compound  symmetry  theory  remark  formation enthalpy [eV/atom]  experimental value
Ga$_2$Zr$_3$  P4/mbm  LDA  doubtful: it includes the strain energy of another functional's geometry  -0.58  -
NiOsPt$_6$  P4/mmm  GGA-PBEsol  -  0.03  -
Cd$_4$SSe$_2$Te  R3m  PET-MAD-S 1.6 (machine-learned potential)  -  -0.60  -
BaCuOS  Pmmm  AM05  -  -1.17  -
MoRhCo  P21/m  MACE-MPA-0 (machine-learned potential)  -  -0.07  -
C$_2$Cr$_2$Hf  R$\bar{3}$m  RPA@r²SCAN  doubtful: it includes the strain energy of another functional's geometry  -0.27  -
RuTe$_5$  Cmmm  GGA-PBEsol  -  0.03  -
Ni$_3$Ti$_2$V  R$\bar{3}$m  r²SCAN  -  -0.28  -
Co$_4$In$_3$Zn  P4/mmm  r²SCAN  -  0.22  -
Cu2TiS3  Cc  N12  doubtful: it includes the strain energy of another functional's geometry  -0.66  -
LaNi4Al  Cmmm  SevenNet-l3i5 (machine-learned potential)  -  -0.49  LaNi4Al (alloy, P6/mmm): formation enthalpy = -283.2 kJ/mol (298.15 K, solution calorimetry in HCl)
Au$_6$GeRb$_2$Sn  R3m  SevenNet-0 (machine-learned potential)  -  -0.28  -